Calculated properties

ScAg2InO4 in P-3m1 was studied in PET-OMAD-S+D3(BJ) (machine-learned potential), where its volume per atom equals 13.8 A^3/atom.
RbKCaH4 in I4mm, tetragonal was studied in PET-MAD-S 1.6 (machine-learned potential), where its volume per atom equals 20.4 A^3/atom.
Within r2SCAN, Sc2ZrGaN in P4/mmm, tetragonal is found to have a volume per atom of 16.9 A^3/atom.
Within HSE03+SOC, SrCaHf2O6 in Imm2, orthorhombic is found to have a volume per atom of 13.3 A^3/atom.
Cu3P (cuprous phosphide) in Pm-3m, cubic was studied in PBEsol, where its volume per atom equals 20.0 A^3/atom. Experimentally, Cu3P (P63cm) has a volume of 12.61 Å³/atom (diffraction).
Within PET-OMat-S (machine-learned potential), ZrTe (zirconium monotelluride) in P-6m2, hexagonal is found to have a volume per atom of 24.2 A^3/atom. Experimentally, it has a volume of 23.63 Å³/atom (diffraction).
RbTaF6 (rubidium hexafluorotantalate(V)) in Fm-3m, cubic (+2% uniaxial strain along [001]) was studied in r2SCAN, where its volume per atom equals 26.7 A^3/atom.
Within LDA, Hf2S3Se in Pm, monoclinic (-0.75% biaxial strain in the (100) plane) is found to have a volume per atom of 21.1 A^3/atom.
Within HSE06, SrO2 (strontium dioxide) in Cmcm, orthorhombic is found to have a volume per atom of 17.4 A^3/atom. Measurements on SrO2 (I4/mmm) find a volume of 13.76 Å³/atom (diffraction).
Within MS-PBEl, TaAlB4 in P6/mmm, hexagonal is found to have a volume per atom of 8.9 A^3/atom.
ZrGaAl2 in I4/mmm, tetragonal was studied in SCAN, where its volume per atom equals 17.3 A^3/atom.
Ba5Ga in P4/mmm, tetragonal was studied in MACE-MPA-0 (machine-learned potential), where its volume per atom equals 52.9 A^3/atom.
NiB4 in R-3m, rhombohedral (-2% biaxial strain in the (0001) plane) was studied in LDA, where its volume per atom equals 6.9 A^3/atom.
Within PBEsol, B1 cadmium(II) oxide (-1.6% uniaxial strain along [001]) is found to have a volume per atom of 12.8 A^3/atom. In experiments on unstrained CdO (Fm-3m), the volume is 12.94 Å³/atom (diffraction).
PbCdSnS3 in P3m1, trigonal was studied in HSE06, where its volume per atom equals 23.8 A^3/atom.
B2 PdCu in Pm-3m was studied in LDA, where its volume per atom equals 12.6 A^3/atom. In the lab, PdCu (Pm-3m) shows a volume of 13.34 Å³/atom (diffraction).
Within LDA, LaPtCu4 in F-43m, cubic is found to have a volume per atom of 14.4 A^3/atom.
Ta2NbAsN2 in Amm2, orthorhombic was studied in r2SCAN, where its volume per atom equals 12.9 A^3/atom.
HfZrPtTe4S2 in Cm, monoclinic was studied in r2SCAN+rVV10, where its volume per atom equals 27.5 A^3/atom.
Nb2TiMo in C2/m, monoclinic was studied in r2SCAN, where its volume per atom equals 17.0 A^3/atom.
Within PET-OMAD-S (machine-learned potential), Li3YP2 in P-3m1, trigonal is found to have a volume per atom of 15.6 A^3/atom.
Ba2CN2Br2 in C2/m, monoclinic (-0.5% biaxial strain in the (001) plane) was studied in PET-MAD-S 1.6+D3(BJ) (machine-learned potential), where its volume per atom equals 26.3 A^3/atom.
Nb2VAu9 in P-3m1 was studied in PET-OMat-S (machine-learned potential), where its volume per atom equals 18.0 A^3/atom.
BeCd4S4Se in R3m, rhombohedral was studied in MACE-MPA-0 (machine-learned potential), where its volume per atom equals 24.6 A^3/atom.
Within r2SCAN, rock-salt indium(II) selenide (+2% uniaxial strain along [001]) is found to have a volume per atom of 25.3 A^3/atom.
Within rVV10, Pd4Se3S5 in P3m1 is found to have a volume per atom of 19.3 A^3/atom.
Y2Se3 in R-3c was studied in MACE-MPA-0+D3(BJ) (machine-learned potential), where its volume per atom equals 28.2 A^3/atom.
BiGaSb2S6 in R3m, rhombohedral was studied in HSE06+D3(BJ), where its volume per atom equals 22.1 A^3/atom.
Within SevenNet-0 (machine-learned potential), Fe2Co3Mn in P4mm, tetragonal is found to have a volume per atom of 10.7 A^3/atom.
Within LDA, Y2Se2Te in Immm is found to have a volume per atom of 29.6 A^3/atom.
Within LDA, rock-salt InN in Fm-3m (+1% uniaxial strain along [111]) is found to have a volume per atom of 12.4 A^3/atom. Measurements on unstrained InN (P63mc) find a volume of 15.39 Å³/atom (diffraction).
MgZn2Se3 in P3m1 was studied in PBEsol, where its volume per atom equals 23.6 A^3/atom.